Calculated properties

DFT-r2SCAN predicts that Ge3Si7 (space group Imm2) (-1.5% (001) biaxial strain) has a longest Ge–neighbour distance in the first coordination sphere of 2.391 Å and a strain along the (001) plane normal of 1.071 %. WC predicts that NiAu7 (space group Fm-3m) (remark: doubtful) has a DOS within ~0.2 eV of E_F of 0.389 states/eV per atom. DFT (LDA) gives cinnabar-type HgTe a harmonic mean of the directional hole effective masses of 1.309 mₑ, a shear modulus (VRH average) of 18.15 GPa, a Hill-averaged Young's modulus of 46.53 GPa, a single-crystal elastic constant C11 of 55.00 GPa and a single-crystal elastic constant C12 of 17.80 GPa. Measurements on HgTe (F-43m) find a hole mass of 0.5 m_e (density-of-states), a shear modulus of 14.7 GPa and a Young's modulus of 39.4 GPa (290 K, Hill average from single-crystal stiffnesses). SevenNet-0 (machine-learned potential) gives Mg2Bi2O7 (space group C2/m) (remark: without LO-TO splitting) an ω_max(Γ) of 718 cm⁻¹. SevenNet-l3i5 (machine-learned potential) gives TaWC2 (space group P4/mmm) (+2.4% biaxial strain in the (001) plane) a volume per atom of 11.3 Å³ per atom. PBE+U gives AgFeBO3 (space group P-1) a volume per atom of 11.9 Å³ per atom. DFT-PBEsol gives Cu5Co3 (space group P-6m2) (at 12 gigapascals) a magnetic moment per atom of 0.59 μB per atom. MACE-MPA-0+D3(BJ) (machine-learned potential) predicts that Hg2ZnSTe2 (space group P3m1) has a formation enthalpy of -0.18 eV atom⁻¹. HSEsol predicts that Cd2ZnTe3 (space group Cm) (ordered, space group Cm) has a calculated band-gap energy of 1.62 eV. MACE-MPA-0 (machine-learned potential) predicts that Fe3CoNi2B6 (space group Amm2) has a frequency of the lowest Γ-point optical mode (negative values denote imaginary frequencies) of 145.4 cm⁻¹. HSE03 gives zinc-blende InP (space group F-43m) (+3.6% shear strain between [110] and [001]) a calculated smallest direct gap of 1.173 eV. As measured, unstrained InP (sphalerite, F-43m) has a band gap of 1.3 eV. DFT-PBE predicts that HfWO5 (space group I4mm) (remark: doubtful) has a harmonic mean of the directional hole effective masses of 1.663 mₑ. SevenNet-0 (machine-learned potential) gives Bi4NO4Br (space group C2/m) a volume per atom of 19.3 Å³ per atom. DFT-PBE gives IrAl2 (space group P4/mmm) (+3% (001) biaxial strain) a DOS within ~0.2 eV of E_F of 0.355 states/eV per atom, an average v_F of 7.712 10⁵ m/s, an energy relative to the unstrained structure of 25.66 meV/atom and a mean biaxial stress (tension positive) of 7.698 GPa. DFT-PBEsol predicts that FeOF (space group Pmn21) (-1.2% biaxial strain in the (001) plane) has a largest atomic spin magnetic moment of 3.524 μ_B, an energy relative to the unstrained structure of 2.308 meV/atom and a mean biaxial stress (tension positive) of -2.041 GPa. In the lab, unstrained FeOF (tetragonal, P42/mnm) shows an ordered moment of 4.8 μB (for Fe, neutron diffraction). DFT (LDA) gives Pd2NCl (space group P-4m2) (at the lattice parameters of Pt2NCl) a shear modulus (VRH average) of 21.78 GPa, a Hill-averaged Young's modulus of 61.83 GPa, a single-crystal elastic constant C11 of 202.2 GPa, a single-crystal elastic constant C12 of 54.93 GPa, a single-crystal elastic constant C13 of 100.1 GPa and a single-crystal elastic constant C33 of 270.6 GPa.